First-principles data

CsBr (Fm-3m), on the lattice of RbBr by PBEsol => calculated smallest direct gap 4.664 eV [experiment: unstrained CsBr (CsCl type, Pm-3m): band gap = 7.3 eV (mostly low-temperature values)]
CuGaW2O8 (P2), +1.5% biaxial strain in the (100) plane by PBEsol0 => calculated smallest direct gap 2.088 eV
PbSb2O6 (P-31m), at 6 GPa by PBEsol => calculated smallest direct gap 2.283 eV
rhombohedral aluminum trifluoride by LDA (VWN) => calculated smallest direct gap 7.286 eV [experiment: band gap = 11.0 eV (approximate value)]
PbSiO4 (Cmmm), on the lattice of HfSiO4 by WC => calculated smallest direct gap 0.737 eV
Na3OCl (Pm-3m) by GW (G₀W₀@PBEsol) => calculated smallest direct gap 4.406 eV
Pb2SnSe4 (Ama2) by PBE0@PBE => calculated smallest direct gap 2.715 eV
ZrHf3O8 (Cm) by LDA => calculated smallest direct gap 4.451 eV
WMoS2Se2 (P3m1), -1% biaxial strain in the (0001) plane by GLLB-SC => calculated smallest direct gap 1.874 eV [experiment: WMoS2Se2 (alloy, P63/mmc): optical gap = 1.74 eV (nanostructure, UV-Vis absorbance)]
hafnium germanate (P-4m2), at 3 GPa by revTPSS => calculated smallest direct gap 1.170 eV
HgZnTe2 (P63mc) by HSE06 => calculated smallest direct gap 0.505 eV
TlI (Fm-3m) by HSE06@PBE => calculated smallest direct gap 2.743 eV [experiment: TlI (Cmcm): band gap = 2.8 eV]
cotunnite-type strontium dihydride, -1.2% biaxial strain in the (001) plane by HSE06@PBE => calculated smallest direct gap 4.998 eV
Mg3Cd3SeTe5 (P3m1), +3% shear strain between [11-20] and [1-100] by HSE06@PBE => calculated smallest direct gap 1.774 eV
Na2CoGaO4 (P-3m1), at 10 GPa by PBE => calculated smallest direct gap 1.227 eV
rhombohedral potassium niobium oxide (R3m) by GW (G₀W₀@LDA) => calculated smallest direct gap 4.536 eV